At the revPBE level, half-Heusler titanium cobalt antimonide shows a second-order elastic constant C<sub>33</sub> of 249 GPa, a second-order elastic constant C<sub>44</sub> of 66.5 GPa and a second-order elastic constant C<sub>66</sub> of 66.5 GPa.

Experiment gives V2O3 (R-3c) a formation enthalpy of -1219 kJ/mol, or -2.526 eV/atom (298 K, Kubaschewski thermochemical tables). At the SCAN level, corundum-type V2O3 (R-3c) shows a ΔH<sub>f</sub> of -2.71 eV/atom.

At the HISS level, tetragonal strontium tungstate (with r2SCAN cell and atomic positions) shows a calculated VBM–CBM gap of 6.86 eV.

Experiment gives CoSb3 (Im-3) a band gap of 0.2 eV (skutterudite, approximate value). At the HSE06 with spin-orbit coupling level, skutterudite cobalt triantimonide (with r2SCAN cell and atomic positions) shows a calculated VBM–CBM gap of 0.62 eV.

Experiment gives NiFe2O4 (spinel, Fd-3m) a saturation moment per atom of 0.343 μB. At the BLYP level, inverse spinel NiFe2O4 (Imma) shows a net magnetization of 0.28 μ_B/atom.

When Rh (Fm-3m) is measured, the shear modulus is 147 GPa (fcc, 298 K, annealed), the Young's modulus is 378.54 GPa, the Poisson's ratio is 0.27, the C11 is 413 GPa (fcc, 300 K) and the C12 is 194 GPa (fcc, 300 K). At the r2SCAN+D4 level, rhodium (Rh) (Fm-3m, No. 225) shows a shear modulus (isotropic average) of 168 GPa, an isotropic Young's modulus of 423 GPa, an isotropic Poisson's ratio of 0.260, a second-order elastic constant C<sub>11</sub> of 461 GPa, a second-order elastic constant C<sub>12</sub> of 210 GPa and a second-order elastic constant C<sub>13</sub> of 210 GPa.

Experimentally, NbO2 (I41/a) has a shear modulus of 97.19 GPa (tetragonal, 296 K, Hill average from single-crystal constants, ultrasonic pulse), a Poisson's ratio of 0.319 (tetragonal, 296 K, Hill average from single-crystal constants, ultrasonic pulse), a C11 of 433 GPa (low-temperature phase (distorted rutile), at low temperature), a C12 of 93 GPa (295 K, ultrasonic velocities) and a C13 of 171 GPa (low-temperature phase (distorted rutile), single crystal, low temperature). At the r2SCAN0 level, alpha-NbO2 (I41/a) shows a shear modulus (isotropic average) of 107 GPa, an isotropic Young's modulus of 282 GPa, an isotropic Poisson's ratio of 0.317, a second-order elastic constant C<sub>11</sub> of 474 GPa, a second-order elastic constant C<sub>12</sub> of 101 GPa and a second-order elastic constant C<sub>13</sub> of 183 GPa.

Experimentally, FeCr2O4 (Fd-3m) has a saturation moment per atom of 0.11 μB (spinel). According to rev-vdW-DF2, chromite (FeCr<sub>2</sub>O<sub>4</sub>) has a net magnetization of 0.14 μ_B/atom.

At the vdW-DF3-opt2 level, NaCl-type yttrium monosulfide shows a ΔH<sub>f</sub> of -2.18 eV/atom.

In the lab, CaWO4 (I41/a) shows a bulk modulus of 77.28 GPa (tetragonal, 295 K, adiabatic, Hill average of single-crystal elastic constants). At the PBEsol, Reuss's bound at 300 K, on the crystal relaxed again in that level, scheelite-type calcium tungstate shows a bulk modulus K of 76 GPa.

When ZnAs2 (P21/c) is measured, the formation enthalpy is -73.61 kJ/mol, or -0.2543 eV/atom (emf of a molten-salt cell). At the PBEsol level, zinc diarsenide (ZnAs<sub>2</sub>) (P2<sub>1</sub>/c, No. 14) shows a ΔH<sub>f</sub> of -0.11 eV/atom.

According to PBE, spinel zinc thiochromite has a highest phonon frequency as q → 0 including the nonanalytic term of 371 cm⁻¹.